Ga2AlP3 (P3m1) | r2SCAN | theoretical band gap: 1.88 eV
LaScO3 (I4/mcm) | HSE06 | theoretical band gap: 4.69 eV [experiment: LaScO3 (Pnma): band gap = 6.0 eV (onset of optical conductivity)]
V2Mn3Fe4Si3 (P-3m1) | r2SCAN | theoretical band gap: 0.00 eV
orthorhombic Cd2InAsS2 (No. 44) | HSE06 | theoretical band gap: 1.25 eV
Pd3Pt5Se8 (Pmmm) | HSE06 | theoretical band gap: 0.34 eV
cubic Ir2GaAl (No. 225) | r2SCAN | theoretical band gap: 0.00 eV
monoclinic HfPo7O16 (No. 15) | HSE06 | theoretical band gap: 3.39 eV
orthorhombic aluminum oxide (No. 26) | r2SCAN | theoretical band gap: 4.81 eV [experiment: Al2O3 (phase not stated): band gap = 8.8 eV (direct)]
trigonal Hf3C2 (No. 164) | r²SCAN+D4 | theoretical band gap: 0.00 eV
La4Pd3 (I-43d) | r2SCAN | theoretical band gap: 0.00 eV
tetragonal Cu2Al4Bi (No. 139) | r2SCAN | theoretical band gap: 0.00 eV
C12H11BNF3 (P1) | HSE06 | theoretical band gap: 2.61 eV
trigonal Mg5Ag5Sb (No. 156) | r²SCAN+rVV10 | theoretical band gap: 0.00 eV
trigonal Co4Cr2O9 (No. 165) | r2SCAN | theoretical band gap: 1.38 eV
tetragonal Li2HgGeTe4 (No. 121) | HSE06 | theoretical band gap: 1.21 eV
Ca3La7Ce3N13 (R3) | HSE06 | theoretical band gap: 1.78 eV